Compound  Symmetry  Case  Method  Result  lab value
Nb4V3Mn11  P-3m1  (10-13) surface  PBEsol  surface formation energy 3.23 J m⁻²  -
rock salt ThSb  -  -  r2SCAN+rVV10  B0 87 GPa  bulk modulus = 84 GPa (high-pressure X-ray diffraction)
LaRuF7  P21/c, No. 14  -  r2SCAN+rVV10  mass density 5.20 g cm⁻³; ΔE vs. competing phases 16 meV/atom; cohesive energy 4.99 eV atom⁻¹  -
LiNiN  Pmc21  -  r2SCAN  shear modulus of elasticity 33 GPa; E 86 GPa  -
Hf2NbO6  P21/c  -  r2SCAN  E_form -3.40 eV atom⁻¹  -
Li2Fe3ScTe6  P-31m  -  r2SCAN  net magnetic moment μ 0.01 μB per atom  -
MoGe3P5  P63/mmc, No. 194  -  r2SCAN+rVV10  mass density 4.32 g cm⁻³; ΔE vs. competing phases 83 meV/atom; cohesive energy 4.14 eV atom⁻¹; total DOS at the Fermi energy 0.03 per eV per atom  -
zinc blende BeS  F-43m, No. 216  -  the RPA on formation and cohesion (on r2SCAN's orbitals)  RPA energy of formation ΔEf -1.33 eV atom⁻¹; cohesive energy E_coh from ACFDT-RPA 4.29 eV atom⁻¹  formation enthalpy = -56 kcal/mol (zincblende, 298.15 K, solution calorimetry), cohesive energy = 199.7 kcal/mol
FeScRuO5  C2/m, No. 12  -  r2SCAN+U  net magnetic moment μ 0.00 μB per atom  -
C12H8N4S2  P21/c, No. 14  (10-2) face  r2SCAN+rVV10  surface formation energy 0.19 J m⁻²  -
SnTaO4  P2/c, No. 13  -  r2SCAN+rVV10  atomic volume 12.7 Å³/atom  -
Sn3Se7  P-3m1, No. 164  -  r2SCAN+rVV10  E_form -0.27 eV atom⁻¹  -